Calculated properties

crystal & symmetry & system & method & remark & result & measured \\
\hline
VPt2SSe5 & Cm & - & DFT (r2SCAN) & doubtful: the gap is so narrow that the bands may be crossed or inverted & theoretical band gap 0.05 eV & - \\
Sr2Fe3O3S2 & Pbam & - & DFT-PBEsol & - & density of states within about 0.4 eV of the Fermi level 0.537 states/eV per atom; spin polarisation near the Fermi level -42.15 %; largest spin moment on one atom 3.094 μB & ordered moment = 3.6 μB (for Fe, 2 K, neutron powder diffraction) \\
Ni6ZnAl8 & R-3 & Cu substituting for Al (11-fold site), 1 in 16 & r2SCAN+rVV10 & - & substitution energy 1.59 eV & - \\
HfZrS2Se2 & C2/m & - & r2SCAN+rVV10 & - & hole mass (harmonic mean over directions) 0.688 m_e & - \\
RuRhPtAl3 & Amm2 & - & DFT (r2SCAN) & - & lattice constant a 3.089 Å; lattice constant b 4.175 Å; lattice constant c 12.55 Å & - \\
B2 PdCu & - & - & PBEsol+SOC & - & density of states within about 0.4 eV of the Fermi level 1.149 states/eV per atom & - \\
ZnIn2S2Se2 & P1 & phosphorus replacing sulfur (P_S) (site 2 of 2), 1 out of 10 & DFT (LDA) & - & net spin moment of the cell 1 μB; largest spin moment on one atom 0.728 μB & - \\
inverse Heusler Mn2CoSb & - & neutral antimony antisite on the cobalt site (Sb_Co), 32-site supercell, all Δμ = 0 relative to the elemental phases & DFT-PBEsol & doubtful & formation energy 4.21 eV & - \\
Cd4SiGe3P4As4 & P1 & - & hybrid DFT (HSE06) & - & energy of mixing from CdSiPAs and CdGePAs in the Cc structure 0.914 meV/atom & - \\
TiNb2WAl12 & Cmm2 & neutral Nb-on-Al antisite (next to 8 Al, 1 Nb, 1 Ti and 2 W), 48-atom cell, from the pure elements & MACE-MPA-0 (machine-learned potential) & - & formation energy 1.39 eV & - \\
TaCo8 & I4/mmm & (101) surface, 9.6 Å film & DFT-PBEsol & - & net magnetic moment 1.16 μB/atom & - \\
Ir3Rh2 & I4/mmm & (110)-oriented surface, 7.6 Å thin film & OFR2 & - & work function 5.39 eV & - \\
ordered In0.4Ga0.6Sb & I-4m2 & (100)-oriented surface, 8.9 Å thin film & hybrid DFT (HSE06) & - & mean distance to the nearest neighbour 2.702 Å; distance between the film's outermost nuclei 7.530 Å; shortest distance between two atoms 2.634 Å & - \\
Na4H4ClF7 & Cm & - & hybrid DFT (HSE06) & - & energy of mixing from NaHF2 and NaHCl2 in the Pnnm structure 20.43 meV/atom & - \\
WMo3S2Te6 & Cm & neutral missing tellurium atom (v_Te) (site 5 of 6), 24 atoms per supercell & rVV10 & doubtful & net spin moment of the cell 0.222 μB; largest spin moment on one atom 0.086 μB & - \\
TaNbNi2Al4 & Cm & (010)-oriented surface, 9.4 Å thin film & BEEF-vdW & - & density of states within about 0.2 eV of the Fermi level 0.749 states/eV per atom & - \\